Computed values

At the DFT (PBEsol) level, lautite (CuAsS) (Pnma) shows a formation enthalpy of -0.2 eV per atom. As measured, it has a formation enthalpy of -0.2215 eV/atom (298 K, EMF with Cu+ solid electrolyte). At the MS0 level, Ba2Lu2CuAgS6 (Amm2) (remark: doubtful: it includes the strain energy of another functional's geometry) shows a formation enthalpy of -1.8 eV per atom. At the r2SCAN meta-GGA level, barium monouranate (BaUO4) (Pbcm) shows a formation enthalpy of -3.4 eV per atom. In experiments on it, the formation enthalpy is -1993.8 kJ/mol, or -3.4441 eV/atom (298.15 K, solution calorimetry). At the GAM level, VAlF5 (Immm) (remark: doubtful: it includes the strain energy of another functional's geometry) shows a formation enthalpy of -3.0 eV per atom. According to vdW-DF, VNbO4 (P-421m) (remark: doubtful: it includes the strain energy of another functional's geometry) has a formation enthalpy of -2.7 eV per atom. According to rVV10, a freestanding sheet of W2Mo3S4Se6 (Cm) (1 layer) has a formation enthalpy of -0.6 eV per atom. According to RPA@r2SCAN, hexagonal disodium carbonate has a formation enthalpy of -1.9 eV per atom. As measured, Na2CO3 (C2/m) has a formation enthalpy of -1131 kJ/mol (298 K). According to r2SCAN meta-GGA, La2IrPd (Fm-3m) has a formation enthalpy of -0.8 eV per atom. At the PET-MAD-S 1.6 (machine-learned potential) level, Al2S2Se (I41md) shows a formation enthalpy of -1.2 eV per atom. According to MACE-MPA-0 (machine-learned potential), hexagonal YH3O3 has a formation enthalpy of -2.1 eV per atom. In the lab, it shows a formation enthalpy of -1435 kJ/mol (298 K). At the vdW-DF2 level, MoRu4Ni3 (Pmm2) shows a formation enthalpy of 0.1 eV per atom. At the HSE06 hybrid DFT level, IrNi2 (I4/mmm) shows a formation enthalpy of 0.2 eV per atom. At the r2SCAN meta-GGA level, LiCuAlGaSe4 (I-4) shows a formation enthalpy of -0.9 eV per atom. According to rVV10, a freestanding sheet of YClBr2 (C2/m) (1 layer) has a formation enthalpy of -2.2 eV per atom. According to HSE06 hybrid DFT, Ca2Mg3Zn (P63/mmc) (remark: doubtful: it includes the strain energy of another functional's geometry) has a formation enthalpy of -0.1 eV per atom. According to DFT-LDA, ZnTaNbN4 (Imma) has a formation enthalpy of -1.3 eV per atom.